{"formula": "Co2AlSi3", "sg": "Pn-3m", "xc": "r2SCAN", "transport spin polarization (negative if minority spins dominate) [%]": 0.00, "min. plasma freq. over all directions [eV]": 4.19, "maximum plasma frequency over all directions [eV]": 4.19, "ρλ figure of merit [10⁻¹⁶ Ω m²]": 14.7, "best-axis ρλ product [10⁻¹⁶ Ω m²]": 14.7, "worst-axis ρλ product [10⁻¹⁶ Ω m²]": 14.7}
{"formula": "LiCu3ZnSi2S7", "sg": "Cc", "case": "(010) surface, slab: large", "xc": "the study of adsorption in HSE06+D4 (starting from r²SCAN's structures)", "remark": "at this coverage", "ΔE_ads of H (HSE06-D4) [eV]": -0.12}
{"formula": "Ga2Ni2Ge", "sg": "#156", "xc": "r2SCAN", "net magnetization [μ_B/atom]": 0.00}
{"formula": "PbGe12Si11O48", "sg": "#5", "xc": "r2SCAN", "V/N [Å3/atom]": 13.2}
{"formula": "ilmenite-type manganese metastannate", "xc": "r²SCAN+U", "modulus of rigidity (G) [GPa]": 57, "elastic modulus [GPa]": 152}
{"formula": "Mn3N4", "sg": "Pnma", "xc": "r2SCAN", "E_f [eV/atom]": -0.32}
{"formula": "NiCo2Ge3", "sg": "#19", "xc": "r2SCAN", "modulus of rigidity (G) [GPa]": 72, "elastic modulus [GPa]": 187}
{"formula": "Ta3Ru2O10", "sg": "#136", "xc": "r2SCAN", "mass density [g/cc]": 8.86, "energy above the lowest-energy combination of other phases [meV per atom]": 38, "atomization energy per atom [eV/atom]": 6.75, "density of states at the Fermi level [per eV per atom]": 0.17}
{"formula": "Zn7Pt3", "sg": "#44", "case": "neutral Pt-site vacancy", "xc": "r2SCAN", "M_tot(with vacancy) − M_tot(pristine) [Bohr magnetons]": 0.00}
{"formula": "AuCu3-type Pd3Y", "xc": "r2SCAN", "E_f [eV/atom]": -0.88, "experimental value": "formation enthalpy = -316 kJ/mol, or -0.8188 eV/atom (direct synthesis calorimetry)"}
{"formula": "Rh2Ni17O20", "sg": "#2", "case": "(213) face, on: cation", "xc": "r²SCAN+U", "adsorption energy for H2O bound to a cationic metal or metalloid centre [eV]": -1.25, "adsorption energy for NH3 bound to a cationic metal or metalloid centre [eV]": -1.70}
{"formula": "Zr3CrN6", "sg": "#36", "case": "neutral N-site vacancy", "xc": "r²SCAN with the RPA's correction", "N vacancy formation energy with RPA correction [eV]": 1.59}
{"formula": "RbB4CN3", "sg": "Pccn", "xc": "r2SCAN", "mass density [g/cc]": 2.35, "energy above the lowest-energy combination of other phases [meV per atom]": -6, "atomization energy per atom [eV/atom]": 6.28}
{"formula": "GaPt6Dy2", "sg": "#12", "case": "(001) face", "xc": "RPBE", "H adsorption energy (RPBE) [eV]": -0.13, "E_ads of CH3 (RPBE) [eV]": 1.38, "ΔE(*H) − ΔE(*CH3) (GGA-RPBE) [eV]": -1.51}
{"formula": "PbTiO4", "sg": "P2/c", "case": "(010) surface", "xc": "band alignment in G0W0 (on r²SCAN's bands)", "remark": "about 0.4 eV more on a face of like energy", "ionisation energy of the most stable surface (G₀W₀) [eV]": 7.89, "electron affinity χ at the G_0W_0 level [eV]": 4.92}
{"formula": "Sm2O2(CO3)", "sg": "C2/c", "case": "(31-2) surface", "xc": "r2SCAN", "surface energy per unit area [J m⁻²]": 0.92}
{"formula": "SnMg2Te3", "sg": "#194", "xc": "r²SCAN+rVV10", "modulus of rigidity (G) [GPa]": 25, "elastic modulus [GPa]": 64}
{"formula": "ordered MgSe0.2S0.8", "sg": "#166", "xc": "r²SCAN+rVV10", "V/N [Å3/atom]": 18.1}
{"formula": "Cu16Mg8RuSi7Se24S8", "sg": "Cm", "case": "(111) surface", "xc": "r2SCAN", "surface energy per unit area [J m⁻²]": 0.52}
{"formula": "FeTbB4", "sg": "#55", "case": "(211) face", "xc": "r2SCAN", "WF [eV]": 3.88}
{"formula": "Ca3V12O32B", "sg": "#1", "xc": "HSE06", "remark": "the magnetic order is undecided", "net magnetization [μ_B/atom]": 0.10}
{"formula": "ordered Bi2Te1.5Se1.5", "sg": "#160", "xc": "HSE06+D3", "net magnetization [μ_B/atom]": 0.00}
{"formula": "Mo2NiO7", "sg": "#18", "xc": "r²SCAN+U", "E_f [eV/atom]": -1.71}
{"formula": "NaGe2", "sg": "P-3m1", "xc": "a learned potential, on a structure that the potential relaxed and DFT didn't", "MLIP-relaxed volume (no DFT relaxation) [Å3/atom]": 24.41, "MLIP formation energy (MLIP-relaxed structure, no DFT relaxation) [eV/atom]": -0.017, "MLP-predicted formation energy with respect to competing phases for a structure relaxed by the MLP only, without DFT [meV per atom]": 89}